Simulation summary

[LDA+U] alpha-LiAlO2 in R-3m: volume per atom = 8 A^3/atom; vs experiment: LiAlO2 (P41212): volume = 10.43 Å³/atom (345 K, diffraction)
[r2SCAN] TlBiO3 in Pbcm: volume per atom = 18 A^3/atom
[r2SCAN+rVV10] Co2Pd in I4/mmm: volume per atom = 12 A^3/atom
[MACE-MPA-0 (machine-learned potential)] NbVNi6 in C2/m, +1% uniaxial strain along [001]: volume per atom = 12 A^3/atom
[PBE] SrCoSO2 in P4/mmm: volume per atom = 15 A^3/atom
[PET-OMAD-S (machine-learned potential)] AgCu5Al2 in R-3m: volume per atom = 13 A^3/atom
[PET-OMat-S (machine-learned potential)] hexagonal GaN, at 10 GPa: volume per atom = 11 A^3/atom; vs experiment: GaN (P63mc) at ambient pressure: volume = 11.52 Å³/atom (diffraction)
[SevenNet-l3i5 (machine-learned potential)] SnSb in Pmna, -2% biaxial strain in the (001) plane: volume per atom = 28 A^3/atom; vs experiment: unstrained SnSb (Fm-3m): volume = 28.79 Å³/atom (diffraction)
[PBE] SnSi5C6 in P3m1, at 4.5 GPa: volume per atom = 11 A^3/atom
[PBEsol] ScGaAl2N4 in P3m1, -1.5% biaxial strain in the (0001) plane: volume per atom = 11 A^3/atom
[r2SCAN] In4P2AsSb in R3m: volume per atom = 29 A^3/atom
[rev-vdW-DF2] Pb4S2SeTe in Pm: volume per atom = 30 A^3/atom
[PET-OMat-S (machine-learned potential)] Fe3Co10Mn in P3m1: volume per atom = 11 A^3/atom
[r2SCAN] KScPb2O6 in Amm2: volume per atom = 15 A^3/atom
[PBE] Hf5SiN8 in I-4: volume per atom = 13 A^3/atom
[SevenNet-0 (machine-learned potential)] TiGeO4 in P-4m2: volume per atom = 10 A^3/atom